Relaxed structures from a DFT study of interstitial Cu in CeO2 (Fm-3m)

They can include metastable forms and reference structures, such as a clean host or a free molecule. Learned potentials proposed many of the starting structures, and made any amorphous part.

A periodic cell (Ce20CuO40, charge +3), relaxed in r2SCAN with forces of up to 0.24 eV/Å left:
61
Lattice="-2.7188 5.4377 8.1565 8.1565 5.4377 2.7188 -8.1565 5.4377 -2.7188" pbc="T T T"
O -6.757 6.796 -1.399
Ce -2.703 2.721 -0.004
Ce -5.399 5.415 0.001
Ce -0.001 5.441 0.018
Ce -2.702 8.159 -0.003
O -4.049 4.034 1.326
O -1.312 4.069 1.306
O -1.319 6.778 1.344
O 1.367 6.789 1.304
O 1.384 4.092 1.409
O 4.07 4.103 1.368
O -6.65 6.635 1.36
O -3.992 6.768 1.354
O 4.063 6.811 1.407
O -4.135 9.49 1.365
O -1.396 9.502 1.353
O 1.352 9.523 1.393
O -7.053 9.21 1.529
Ce 0.034 2.693 2.536
Ce -2.691 5.431 2.71
Ce 2.752 5.439 2.695
Ce -5.277 8.016 2.731
Cu -8.139 8.157 2.719
Ce -0.011 8.158 2.694
Ce -2.762 10.825 2.682
O -7.073 9.223 3.892
O 1.365 6.677 4.035
O -1.448 4.223 4.079
O 4.089 6.745 4.069
O -3.992 6.794 4.102
O 6.781 6.769 4.141
O -1.345 6.929 4.075
O 1.382 9.386 4.085
O -4.153 9.518 4.081
O -1.374 9.64 4.067
O -9.629 9.683 4.073
O -3.97 12.239 4.069
O -1.05 12.532 4.26
Ce -0.096 5.609 5.432
Ce 2.756 8.095 5.408
Ce 0.13 10.707 5.438
Ce -2.845 13.739 5.42
Ce -2.724 8.223 5.461
Ce -5.362 10.931 5.468
O -1.071 12.543 6.624
O -6.748 9.55 6.728
O 1.407 6.678 6.802
O -4.074 6.846 6.824
O -1.349 6.933 6.783
O 1.379 9.388 6.794
O 4.026 9.524 6.767
O -4.056 9.573 6.8
O -1.333 9.641 6.834
O 1.481 12.094 6.792
O -6.727 12.255 6.797
O -3.988 12.266 6.785
Ce -2.724 5.466 8.149
Ce 0.044 8.16 8.175
Ce 2.724 10.888 8.16
Ce 0 13.625 8.335
O 4.026 9.551 9.515
